First-principles data

Task: estimate the DFT (r2SCAN) result for W₃Hf₃Ge₂Si (P6̄2m, no. 189).
Answer: volume 17 Å³ per atom

Q: What does DFT (LDA) give for YScInN3 (P3m1) (-1% biaxial strain in the (0001) plane)?
A: The energy relative to the unstrained cell is 3.386 meV/atom and the mean in-plane stress, positive in tension is -4.469 GPa.

Q: What does DFT (PBEsol) give for CsO₂Cl (Cmcm, no. 63)?
A: The volume is 23 Å³ per atom.

Task: estimate the hybrid DFT (HSE06) result for RuNb₂ (Fmmm, no. 69).
Answer: density of states within about 0.4 eV of the Fermi level 0.625 states/eV per atom

Task: estimate the PET-OMat-S (machine-learned potential) result for CdPb₂S₂Se (P3̄m1, no. 164).
Answer: shear modulus (Hill average) 18.80 GPa, Young's modulus (Hill average) 50.56 GPa, elastic constant C11 74.30 GPa, elastic constant C12 44.48 GPa, elastic constant C13 42.07 GPa and elastic constant C33 82.56 GPa

Task: estimate the hybrid DFT (HSE06) result for Y₂N (R3̄m, no. 166).
Answer: density of states within about 0.2 eV of the Fermi level 0.543 states/eV per atom and mean Fermi velocity 4.148 10⁵ m/s

Experiment gives unstrained CuAlO2 (P63/mmc) a volume of 9.99 Å³/atom (diffraction).
Task: estimate the HSEsol result for 2H-CuAlO2 (P63/mmc) (-0.8% biaxial strain in the (10-10) plane).
Answer: volume 10 Å³ per atom

Task: estimate the DFT (PBEsol) result for Pd₄Ru₂Sc₃Zr₃ (I4/mmm, no. 139) (remark: without LO-TO splitting).
Answer: top optical phonon 261 cm⁻¹

Q: What does DFT (LDA) give for half-Heusler BiPdSc?
A: The energy of formation is -0.9 eV per atom.

Task: estimate the DFT (PBEsol) result for Fe₅W₃ (P4/mmm, no. 123) (at a pressure of 1.5 GPa).
Answer: density of states within about 0.2 eV of the Fermi level 0.809 states/eV per atom, spin polarisation near the Fermi level 4.19 % and largest spin moment on one atom 1.999 μB

Task: estimate the DFT (PBEsol) result for Sn₃Pb₃S₂Se₄ (P3̄m1, no. 164) (+2.25% uniaxial deformation along [11̄00]).
Answer: energy relative to the unstrained cell 2.430 meV/atom and uniaxial stress, positive in tension 1.330 GPa

Task: estimate the DFT (PBEsol) result for BiAg₂Cs (Pmmn, no. 59).
Answer: energy of formation -0.1 eV per atom

Q: What does DFT (PBEsol) give for AlCu (P4/mmm, no. 123)?
A: The lowest optical phonon at the zone centre (negative if imaginary) is 240.9 cm⁻¹.

Q: What does DFT (PBEsol) give for AlGeTe₂ (R3̄m, no. 166) (lattice parameters set to InGeTe₂ values)?
A: The density of states within about 0.2 eV of the Fermi level is 0.405 states/eV per atom and the mean Fermi velocity is 7.293 10⁵ m/s.

Task: estimate the SevenNet-0 (machine-learned potential) result for W2AlGaS8 (Cm).
Answer: volume 20 Å³ per atom

Task: estimate the r²SCAN+D3(BJ) result for PtHf₂Te₆ (P3̄m1, no. 164).
Answer: density 8.342 g/cm³, mean distance to the nearest neighbour 2.816 Å, lattice constant a 3.983 Å, lattice constant c 19.09 Å and mean distance from the Te site to its 3 nearest neighbours 2.816 Å